Computed values

DFT-LDA run on orthorhombic CdSnTe2 (Cmmm) finished: computed band-gap energy = 0.00 eV
HSE03 run on trigonal SnSi5C6 (P3m1), biaxial ε∥ = +2.25%, (0001) plane finished: computed band-gap energy = 1.55 eV
GGA-PBE run on orthorhombic ordered W0.5Mo0.5 (Cmme) finished: computed band-gap energy = 0.00 eV
DFT-LDA run on monoclinic SnSSe (Cm), biaxial ε∥ = -1%, (001) plane (remark: doubtful: the k-points may have missed a band edge, or a crossing of bands) finished: computed band-gap energy = 0.65 eV [measured: SnSSe (alloy, P-3m1): band gap = 1.59 eV (nanostructure, diffuse reflectance)]
DFT-LDA run on monoclinic Ag2CuSn (P21/m), biaxial ε∥ = +1.2%, (001) plane finished: computed band-gap energy = 0.00 eV
GW (G0W0@PBE) run on trigonal Ga2AlAs3 (P3m1), biaxial ε∥ = -1.6%, (10-10) plane finished: computed band-gap energy = 1.28 eV
GW (G0W0@PBE) run on wurtzite gallium(III) arsenide (P63mc) finished: computed band-gap energy = 1.34 eV [measured: GaAs (phase not stated): band gap = 1.43 eV (E0 gap)]
AM05 run on orthorhombic ordered Ge0.25Si0.75 (Cmcm) finished: computed band-gap energy = 0.40 eV
HSE run on CuAu-type In0.5Ga0.5As finished: computed band-gap energy = 0.67 eV [measured: In0.5Ga0.5As (alloy, F-43m): band gap = 0.81 eV]
AM05 run on tetragonal TiTaN2 (P4/mmm), biaxial ε∥ = +3%, (001) plane finished: computed band-gap energy = 0.00 eV
r²SCAN run on cubic PbZr3O4F6 (Fm-3m), under an applied pressure of 16 GPa finished: computed band-gap energy = 3.01 eV
r2SCAN+rVV10 run on orthorhombic Ni3Zn3Ge2 (Pmm2), +3.38% shear deformation between [001] and [010] finished: computed band-gap energy = 0.00 eV
GGA-PBEsol run on CdZnSe2 (P3m1), +1% biaxial strain in the (0001) plane finished: computed band-gap energy = 0.66 eV [measured: unstrained CdZnSe2 (alloy, F-43m): band gap = 2.1 eV (experimental value quoted from Adachi's 2009 compilation)]
PBE0 run on tetragonal ordered Zr0.5Hf0.5O2 (I-4m2) finished: computed band-gap energy = 6.50 eV
GGA-PBE run on tetragonal Ba2SnTiO6 (P4/mmm), +1.5% shear deformation between [100] and [001] finished: computed band-gap energy = 2.08 eV
GGA-PBE run on cubic HfTa3C4 (Pm-3m) finished: computed band-gap energy = 0.00 eV
B3LYP run on KGaF4 (I-4m2) finished: computed band-gap energy = 7.81 eV
HSE06@PBE run on rhombohedral InGaO3 (R32), biaxial ε∥ = -1.2%, (0001) plane finished: computed band-gap energy = 3.00 eV [measured: unstrained InGaO3 (β-Ga2O3 type, C2/m): band gap = 3.3 eV (approximate)]
HSE run on epsilon-iron monosilicide (P213) (remark: doubtful: the step to a band edge, which was taken from another method's bands, may not hold here) finished: computed band-gap energy = 1.42 eV [measured: band gap = 0.06 eV (B20 cubic chiral, single crystal, electrical resistivity)]
WC run on Fe3GaC (Pm-3m), no spin finished: computed band-gap energy = 0.00 eV
GGA-PBEsol run on ScTaO4 (Cmc21) finished: computed band-gap energy = 3.45 eV
RPBE run on CrGaS2Cl2, two-dimensional structure finished: computed band-gap energy = 0.33 eV
AM05 run on wurtzite InP (P63mc) finished: computed band-gap energy = 0.69 eV [measured: InP (P63mc): band gap = 1.42 eV (nanostructure, 300 K, photoluminescence)]
optB88-vdW run on trigonal Pb5C4Ge (P3m1) finished: computed band-gap energy = 0.00 eV